Simulation summary

## SiGe in Pmm2, +0.8% biaxial strain in the (001) plane
PET-OMat-S (machine-learned potential) results
energy relative to the unstrained cell: 1.112 meV/atom
mean in-plane stress, positive in tension: 1.045 GPa

## monoclinic LaO6Pb2Ta in C2/m, monoclinic
DFT (PBE) results
mean electron mass: 0.36 electron masses

## rock-salt quicklime, at 3 GPa
TPSS results
remark: without LO-TO splitting
top optical phonon: 296 cm⁻¹
measured: CaO (Fm-3m) at ambient pressure: highest zone-centre phonon 295 cm⁻¹ (infrared dielectric response)

## monoclinic GeMg2N4Sn in Pc, monoclinic
HSE06@PBE results
computed smallest direct gap: 3.001 eV

## monoclinic Hf2ReS5Se3W in Pm, monoclinic
PBE+D3(BJ) results
density of states within about 0.4 eV of the Fermi level: 0.423 states/eV per atom

## VSn3S8, sheet, +3% biaxial strain in its plane
DFT (PBEsol) results
remark: doubtful
mean in-plane stress, positive in tension: 2.327 N/m

## monoclinic ordered AlSe0.625S0.375 in Cm, monoclinic
r2SCAN+D3(BJ) results
hole mass (harmonic mean over directions): 0.596 m_e

## zinc-blende GaN in F-43m
DFT (PBEsol) results
bulk modulus: 188 GPa
measured: GaN (P63mc): bulk modulus 202.4 GPa (experimental value quoted from Tsuchiya et al.)

## Ti2TaAl3 in Pmmm, +3% biaxial strain in the (100) plane, other dimensions held
revTPSS results
computed band gap: 0.00 eV

## monoclinic NiO6Si2Zn in C2/c, monoclinic
DFT (PBE) results
volume: 11.2 Å³ per atom

## rhombohedral tantalum(IV) sulfide in R-3m, rhombohedral, -1.5% biaxial strain in the (0001) plane
PBE+D3(BJ) results
strain normal to the (0001) plane: 0.562 %

## wurtzite AlN in P63mc, at 5 GPa
CHGNet 0.3.0+D3(BJ) (machine-learned potential) results
volume: 10.1 Å³ per atom
measured: AlN (P63mc) at ambient pressure: volume 10.43 Å³/atom (diffraction)

## Ti3NbB4 in Pm
DFT (PBE) results
energy of formation: -0.83 eV per atom

## La2Y2Si3 in P-6m2
PET-OMAD-S (machine-learned potential) results
shear modulus (Hill average): 11.28 GPa
Young's modulus (Hill average): 31.60 GPa
elastic constant C11: 73.07 GPa
elastic constant C12: 61.57 GPa
elastic constant C13: 34.64 GPa
elastic constant C33: 76.14 GPa

## rhombohedral NiO3Zr in R3c, rhombohedral
r2SCAN meta-GGA results
density: 5.830 g/cm³
mean distance to the nearest neighbour: 2.042 Å
lattice constant a: 5.223 Å
lattice constant c: 14.32 Å
mean distance from the Zr site to its 6 nearest neighbours: 2.117 Å

## trigonal ordered ReSe0.25Te1.75 in P3m1, trigonal
rev-vdW-DF2 results
density: 9.394 g/cm³
mean distance to the nearest neighbour: 2.674 Å
lattice constant a: 3.640 Å
lattice constant c: 26.45 Å
mean distance from the Re site to its 6 nearest neighbours: 2.681 Å

## rhombohedral BiBrHg2 in R-3m, rhombohedral
r2SCAN meta-GGA results
volume: 30.2 Å³ per atom

## monoclinic HfN4SnZn2 in Pc, monoclinic, +1.5% uniaxial strain along [010], other dimensions held
DFT (PBE) results
energy relative to the unstrained cell: 2.051 meV/atom
uniaxial stress, positive in tension: 3.094 GPa

## cubic PTe3Y4 in Pm-3m, cubic
DFT (PBEsol) results
volume: 26.5 Å³ per atom

## tetragonal ordered Zr0.5Hf0.5N in P4/mmm, tetragonal
PET-MAD-S 1.6 (machine-learned potential) results
remark: without LO-TO splitting
top optical phonon: 493 cm⁻¹

## AlB5N6 in Amm2, at 1.5 GPa
LAK results
computed band gap: 2.81 eV

## InGaP2 in P-4m2, on the lattice of InGaAs2
HSEsol results
computed smallest direct gap: 0.999 eV
measured: unstrained InGaP2 (alloy, F-43m): band gap 1.9 eV (295 K)

## cubic Cl3PSr3 in Pm-3m, cubic
DFT (PBEsol) results
lattice constant a: 5.951 Å
density: 3.152 g/cm³
mean distance to the nearest neighbour: 2.976 Å

## cubic O6Sr2TiZr in Fm-3m, cubic
MACE-MPA-0 (machine-learned potential) results
energy of formation: -3.32 eV per atom

## rhombohedral HfMnNi2O6 in R3, rhombohedral, on the lattice of Ni2HfTiO6
DFT (PBE) results
mean distance to the nearest neighbour: 1.989 Å
mean distance from the Mn site to its 6 nearest neighbours: 1.961 Å

## Cd6S3Se2Te in P31m, +1.5% uniaxial strain along [1-100]
DFT-LDA results
computed smallest direct gap: 0.351 eV

## tetragonal AuInMnZr in P4mm, tetragonal
PW91 results
density of states within about 0.2 eV of the Fermi level: 0.734 states/eV per atom
mean Fermi velocity: 3.510 10⁵ m/s
spin polarisation near the Fermi level: -47.25 %
largest spin moment on one atom: 3.246 μB

## orthorhombic ordered Sn0.5Ge0.5Se in Pmn2_1, orthorhombic, -2.25% biaxial strain in the (010) plane, other dimensions held
HSE06 hybrid DFT results
computed band gap: 0.34 eV

## trigonal BeMg2S2Se in P3m1, trigonal
MACE-MPA-0 (machine-learned potential) results
volume: 21.6 Å³ per atom

## monoclinic AlCu3In2O6 in C2/m, monoclinic
DFT (PBEsol) results
elastic Debye temperature: 401.8 K

## orthorhombic GaInPSb in Pmm2, orthorhombic, on the lattice of InGaAsSb
DFT (PBEsol) results
bulk modulus: 44 GPa

## trigonal CNNbTa in P3m1, trigonal
r2SCAN meta-GGA results
density of states within about 0.2 eV of the Fermi level: 0.554 states/eV per atom
mean Fermi velocity: 3.538 10⁵ m/s